First-principles data

## CaPdCu<sub>4</sub> intermetallic [F-43m, no. 216]
DFT (r2SCAN) results
density of states within about 0.2 eV of the Fermi level: 0.248 states/eV per atom

## W<sub>2</sub>GaAlSc<sub>2</sub>O<sub>12</sub> [P-3, no. 147]
DFT (r2SCAN) results
computed smallest direct gap: 3.094 eV

## La2O2Se [I4/mmm], -1% biaxial strain in the (001) plane
hybrid DFT (HSE06) results
computed band gap: 3.53 eV

## CsHF [C2/m, no. 12], uniaxial [100] strain of -1.5%
DFT (PBEsol) results
longest distance from H to its first shell of neighbours: 0.773 Å
mean transverse strain: 0.224 %

## Mg<sub>6</sub>Te<sub>5</sub>S [Pm, no. 6]
DFT (r2SCAN) results
formation energy: -1.14 eV per atom

## ZnCN<sub>2</sub> (zinc cyanamide) [I-4m2, no. 119]
DFT (PBEsol) results
elastic Debye temperature: 344.6 K

## Ti<sub>8</sub>In intermetallic [I4/mmm, no. 139]
hybrid DFT (HSE06) results
computed band gap: 0.00 eV

## LaLi<sub>4</sub>In intermetallic [Cmmm, no. 65]
DFT (r2SCAN) results
volume: 22.7 Å³ per atom

## cesium rubidium chloride (CsRb<sub>4</sub>Cl<sub>5</sub>) [Immm, no. 71]
DFT (PBEsol) results
elastic Debye temperature: 163.4 K

## CdZnGe2As4 [I-4]
DFT (LDA) results
remark: doubtful: it includes the strain energy of another functional's geometry
formation energy: -0.08 eV per atom

## calcium aluminum arsenide (CaAlAs) [I4/mmm, no. 139]
PET-OMAD-S (machine-learned potential) results
remark: doubtful: the cell is unstable against strain in DFT
elastic constant C44: 34.26 GPa
Poisson's ratio (Hill average): 0.237
longitudinal speed of sound in a polycrystal: 5.184 km/s
transverse speed of sound in a polycrystal: 3.042 km/s
elastic Debye temperature: 365.1 K

## LiNi<sub>7</sub> intermetallic [Fm-3m, no. 225], cell parameters taken from PtNi<sub>7</sub>
AM05 results
magnetic moment: 0.48 μB per atom

## MgAgPdZn intermetallic [F-43m, no. 216]
rSCAN results
formation energy: -0.39 eV per atom

## Hf2GeN4 [I-42d]
DFT (r2SCAN) results
lowest optical phonon at the zone centre (negative if imaginary): 80.60 cm⁻¹
mean electronic relative permittivity: 6.867
long-wavelength refractive index (mean over directions): 2.620
birefringence (extraordinary less ordinary index): 0.097

## α-molybdenum ditelluride, uniaxial [1-100] strain of -0.5%
rVV10 results
remark: without LO-TO splitting
highest zone-center phonon: 273 cm⁻¹
observed: unstrained MoTe2 (P63/mmc): highest zone-centre phonon = 290 cm⁻¹ (micro-Raman)

## Ca<sub>2</sub>GeTe<sub>3</sub> [P-3m1, no. 164]
DFT (PBEsol) results
remark: without LO-TO splitting
highest zone-center phonon: 222 cm⁻¹

## barium silver arsenide (BaAg<sub>2</sub>As<sub>2</sub>) [P4/mmm, no. 123]
hybrid DFT (HSE06) results
volume: 23.9 Å³ per atom
observed: BaAg2As2 (I4/mmm): volume = 23.02 Å³/atom (295 K, diffraction)

## Li<sub>4</sub>OI<sub>2</sub> [I4/mmm, no. 139]
DFT (r2SCAN) results
lowest optical phonon at the zone centre (negative if imaginary): 60.59 cm⁻¹
mean electronic relative permittivity: 3.644
long-wavelength refractive index (mean over directions): 1.909
birefringence (extraordinary less ordinary index): -0.033

## half-Heusler sodium zinc antimonide
hybrid DFT (HSE06) results
computed band gap: 0.69 eV

## barium strontium beryllium arsenide (BaSrBeAs<sub>2</sub>) [Cmc2<sub>1</sub>, no. 36]
PET-OMAD-S (machine-learned potential) results
volume: 28.1 Å³ per atom

## Ag<sub>2</sub>GeO<sub>3</sub> (silver metagermanate) [Cc, no. 9]
PBE0 results
computed smallest direct gap: 2.714 eV

## lanthanum yttrium selenide (LaYSe<sub>3</sub>) [Pnma, no. 62]
mBEEF results
formation energy: -2.17 eV per atom

## SiO<sub>2</sub> (silica) [C222<sub>1</sub>, no. 20], uniaxial [001] strain of +3%
DFT (PBEsol) results
energy relative to the unstrained cell: 1.561 meV/atom
uniaxial stress, positive in tension: 1.098 GPa

## tungsten silicide (W<sub>3</sub>Si<sub>4</sub>) [I4/mmm, no. 139]
DFT (PBEsol) results
bulk modulus: 246 GPa